DFT results

Formula & Space group & System & Theory & Remark & Result & expt. \\
\hline
CrB-type NbB & - & - & DFT-r2SCAN & - & minimum plasma frequency over all directions 4.20 eV; largest plasma energy ħω_p along any direction 5.28 eV; RMS Fermi velocity v$_F$,rms 6.82 10⁵ m/s; bulk resistivity times mean free path, ρ$_{0λ}$ 14.4 10⁻¹⁶ Ω m²; resistivity times electron mean free path along the axis where the product is smallest 12.7 10⁻¹⁶ Ω m²; resistivity × electron MFP, worst axis 19.0 10⁻¹⁶ Ω m² & - \\
CeNCl & P4/nmm, no. 129 & - & r2SCAN+rVV10 & - & volume 17.8 Å³ per atom & - \\
SnZrTh & P4/nmm, no. 129 & - & DFT-r2SCAN & - & net spin moment 0.00 μB per atom & - \\
NaC$_8$ & P6/mmm, no. 191 & - & DFT-r2SCAN & - & highest Γ-point phonon frequency without LO–TO splitting 1347 cm^-1; lowest optical phonon frequency 116 cm^-1; RMS phonon frequency 904 cm^-1 & - \\
BiIrTe & R3 & - & r2SCAN, averaged at 300 K & - & average hole effective mass 0.32 m_e & - \\
alpha-UCdO$_4$ & - & temperature: 600, doping: 20 & a relaxation time of 10 fs in r2SCAN with spin-orbit coupling & - & peak thermoelectric power factor (PF) for electrons at 600 K with a constant relaxation time of 10 fs 21.7 μW/(cm K²); peak thermoelectric power factor (PF) for holes at 600 K with a constant relaxation time of 10 fs 51.2 μW/(cm K²) & - \\
NaI·2H$_2$O & P$\bar{1}$, no. 2 & - & r2SCAN+rVV10 & - & volume 14.8 Å³ per atom & volume 15.19 Å³/atom (100 K, diffraction) \\
chalcopyrite GaAgS$_2$ & - & - & r2SCAN+rVV10 & - & formation energy from the elements -0.62 eV atom⁻¹ & formation enthalpy -302.8 kJ/mol (298 K, EMF) \\
TlInSnTe4 & I222 & - & DFT-r2SCAN & - & high-frequency dielectric constant 9.92 & - \\
CaAgPb & P-6m2 & - & DFT-r2SCAN & - & volume 25.8 Å³ per atom & - \\
LaRuBr & P-3m1 & - & r2SCAN+rVV10 & the magnetic order is undecided & largest atom-resolved magnetic moment 0.43 μ_B; J$_s$ 0.06 T; abs(P(E$_F$)) 29 %; magnetic energy difference ΔE = E$_{other}$ − E$_{FM}$ (lowest-energy other order) 0.0 meV per magnetic atom & - \\
Li3AsSe4 & I-42m & - & DFT-r2SCAN & - & density 3.58 g/cm^3; energy above the lowest-energy combination of other phases 21 meV atom⁻¹; cohesive energy 3.05 eV atom⁻¹ & - \\